[MACE-MPA-0 (machine-learned potential)] orthorhombic intermetallic Ti6CoCu5 (space group Cmm2): lowest optical phonon frequency at Γ (imaginary shown as negative) = 51.98 cm-1
[GGA-PBEsol] orthorhombic intermetallic Ba3Sr2Pd(1 0 0) surface (space group Immm), 8.7 Å thick layer: DOS near EF (about ±0.2 eV) = 1.018 states/eV per atom
[r²SCAN] CaMnRuSi2 (space group I-4m2), Al substituting for Si, 1 in 10: lattice parameter a = 4.013 Å, lattice parameter c = 10.51 Å, ⟨dNN⟩ (dopant site, 5-fold coordination) = 2.507 Å, ΔV/V (per-atom volumes) = 1.232 %
[r²SCAN] monoclinic intermetallic SrMgAu2Ga2 (space group C2/m): lattice parameter a = 7.718 Å, length of lattice vector b = 4.461 Å, lattice parameter c = 7.455 Å, mass density = 8.350 g/cm^3, ⟨dNN⟩ = 2.772 Å, average distance d_avg from Au to the 3 nearest atoms = 2.575 Å
[GGA-PBEsol] rhombohedral NaCrF6 (sodium chromium fluoride) (space group R-3), Mn-for-Cr substitution, 1-in-4 replacement: lattice parameter a = 5.654 Å, lattice parameter c = 13.99 Å, ⟨dNN⟩ (dopant site, 6-fold coordination) = 1.777 Å, ΔV/V (per-atom volumes) = -0.846 %
[HISS] intermetallic CaMgGa2Al, slab cut parallel to the (100) plane, thickness t ≈ 11 Å: DOS near EF (about ±0.2 eV) = 0.303 states/eV per atom
[HSE] monoclinic ordered In0.5Ga0.5N (space group Cc), Cd-for-In substitution (site 1 of 2), 1-in-12 replacement: calculated largest energy gap near the Fermi level = 0.912 eV, calculated electronic gap between occupied and empty levels = 0.488 eV, maximum local spin moment = 0.329 μ_B; vs experiment: In0.5Ga0.5N (alloy, wurtzite, P63mc): band gap = 1.75 eV (film, 295 K, optical absorption)
[MACE-MPA-0 (machine-learned potential)] orthorhombic Zr3Ni4Si3Ge (space group Imm2): average volume per atom = 14.6 Å^3/atom
[r²SCAN] monoclinic ordered Rb0.5Na0.5PbSb0.25As0.75 (space group Cm) (remark: doubtful): conduction-band effective mass = 0.27 m0
[optB88-vdW] orthorhombic ordered Na0.8Li0.2I (space group Immm), neutral I monovacancy (site 3 of 3), periodic cell with 50 atoms: net μ_spin per cell = 1 μ_B, maximum local spin moment = 0.140 μ_B
[r²SCAN] monoclinic VMo3Ge5Si3 (space group Pm), Sn-for-Ge substitution (site 1 of 5), 1-in-10 replacement: lattice parameter a = 6.302 Å, length of lattice vector b = 3.389 Å, lattice parameter c = 8.559 Å, ⟨dNN⟩ (dopant site, 10-fold coordination) = 2.825 Å, ΔV/V (per-atom volumes) = 1.920 %
[PBEsol+DMFT] orthorhombic intermetallic LaYCo2 (space group Amm2): calculated band gap Eg = 0.00 eV
[HSE] rhombohedral Al3BP2As2 (space group R3m), neutral As on the P site (site 1 of 2), periodic cell with 32 atoms: calculated largest energy gap near the Fermi level = 1.442 eV, calculated electronic gap between occupied and empty levels = 1.442 eV
[HSE] tetragonal intermetallic TaW4Mo4(1 0 0) surface (space group I4/mmm), 18.9 Å thick layer: workfunction = 4.13 eV
[r²SCAN+D3(BJ)] trigonal Al2Si2P3Br3 (space group P31m), 2D sheet, layer count 3 (remark: doubtful): electron affinity (EA) = 4.06 eV
[PET-MAD-S 1.6 (machine-learned potential)] hexagonal Sc4InBiN2 (scandium indium bismuth nitride) (space group P-6m2): Hill shear modulus = 72.05 GPa, Hill Young's modulus EH = 173.5 GPa, elastic stiffness c11 = 200.4 GPa, elastic stiffness c12 = 55.47 GPa, elastic stiffness c13 = 43.45 GPa, elastic stiffness c33 = 194.0 GPa
[GGA-PBEsol] tetragonal CuAlTe2 (copper aluminum telluride) (space group I-42d), Cr-for-Al substitution, 1-in-8 replacement (remark: doubtful): substitution energy E_sub = 1.74 eV
[HSE] orthorhombic SrO3 (strontium oxide) (space group Aea2), (0 1 0) surface plane, 12.9 Å thick layer: calculated min. direct gap = 4.432 eV
[TASK] monoclinic Cu4TiSiSe2Te4 (space group Cm): calculated band gap Eg = 0.00 eV
[SCAN+rVV10] orthorhombic YScInN3 (yttrium scandium indium nitride) (space group Pmmn): calculated min. direct gap = 1.628 eV
[r²SCAN+D3(BJ)-ATM+SOC] TiV2Ir (space group F-43m), (110) surface, 8.5 Å film: DOS near EF (about ±0.2 eV) = 1.094 states/eV per atom
[PET-MAD-S 1.6 (machine-learned potential)] orthorhombic MgPb2SSe2(1 0 0) surface (space group Imm2), 4.1 Å thick layer: surface energy σ = 0.29 J m⁻²
[SOGGA] Y6RuRh5 (space group Cmmm), (010) surface, 14.3 Å film (remark: doubtful: it includes the strain energy of another functional's geometry): surface energy σ = 1.55 J m⁻²
[r²SCAN+D4] monoclinic Ga4Al3N5P2 (space group Cm), neutral Ga monovacancy (site 2 of 4), pure-element reservoirs, 28-atom supercell (remark: doubtful: it includes the strain energy of another functional's geometry): E_f = 6.13 eV
[GGA-PBEsol] tetragonal intermetallic Ba5AuAg4 (space group P4/mmm): DOS near EF (about ±0.4 eV) = 0.795 states/eV per atom
[GGA-PBEsol] monoclinic BaSrPtO3 (barium strontium platinum oxide) (space group C2/m), (1 0 0) surface plane, 6.5 Å thick layer: surface energy σ = 0.59 J m⁻²
[r²SCAN+SOC] La8Zn (space group I4/mmm), (110) surface, 7.5 Å film: DOS near EF (about ±0.2 eV) = 1.349 states/eV per atom
[HSE] monoclinic ordered Cd0.75Hg0.25S0.75Se0.25 (space group Cm), Au-for-Hg substitution, 1-in-4 replacement: calculated electronic gap between occupied and empty levels = 0.000 eV
[GGA-PBEsol] tetragonal intermetallic Hf5In (space group P4/mmm): lowest optical phonon frequency at Γ (imaginary shown as negative) = 50.39 cm-1
[HSEsol+SOC] intermetallic Au2Cu3, slab cut parallel to the (001) plane, ≈15 Å thick, Au → Pd substitution at the outermost Au sites: DOS near EF (about ±0.2 eV) = 0.258 states/eV per atom
[HSE] CaMgTe2O8 (space group P-3m1): calculated band gap Eg = 3.98 eV
[optB86b-vdW] rhombohedral GaB4P5 (space group R3m), neutral Li interstitial defect, periodic cell with 30 atoms: DOS near EF (about ±0.4 eV) = 0.144 states/eV per atom